PBE run on calcium tantalum oxide CaTa₂O₆ in Pnma finished: volume = 13 A^3/atom; vs experiment: volume 12.41 Å³/atom (diffraction)